Computed values

Calculations on Ir3Co (I4/mmm) with r2SCAN meta-GGA yield an average volume per atom of 13.6 A^3/atom. Calculations on Hf2CN4 (P-3m1) with HSE06 hybrid DFT yield a calculated E_g^dir of 3.837 eV and a hole effective mass m_h* harmonically averaged over directions of 1.308 m₀. Calculations on the neutral hydrogen interstitial in Cu8Ni4Y (C2/m, #12) (26-atom simulation cell, with respect to the elemental phases) with OFR2 (remark: doubtful: it includes the strain energy of another functional's geometry) yield an energy of formation of 0.06 eV. Calculations on substitutional titanium on the zinc site in zinc molybdenum oxide (P2/c, #13) (1 out of 4) with HSE06 hybrid DFT yield a calculated width of the largest electronic gap close to E_F of 2.126 eV, a calculated energy of the lowest unoccupied state relative to the highest occupied state of 1.469 eV, a total spin moment m_s of the cell of 2 μB and a highest spin magnetic moment among all atomic sites of 0.556 μB. Measurements on ZnMoO4 (P2/c) find an optical gap of 3.17 eV (at an unstated temperature, by optical absorption, on a powder of microcrystals). Calculations on BiPbPd5 (P4/mmm, #123) with PBEsol+DMFT yield a calculated band-gap energy of 0.00 eV. With r2SCAN+rVV10, we obtain for a neutral molybdenum-on-sulfur antisite (site 5 of 8) in Mo2S8TaW (Pm, #6) (24 atoms per supercell) a mean radial displacement of the defect's first coordination shell (positive outward) of -0.129 Å and a maximum host-atom displacement of 0.406 Å. Calculations on Ge2LaMgRh (I-4m2, #119) with HSE06 hybrid DFT yield a D(E) averaged from about 0.2 eV below to about 0.2 eV above E_F of 0.295 states/eV per atom. With r2SCAN+D3(BJ), we obtain for a neutral As vacancy (site 4 of 4) in As2OS2 (P1) (30-atom cell, from the pure elements) an energy of formation of 1.61 eV.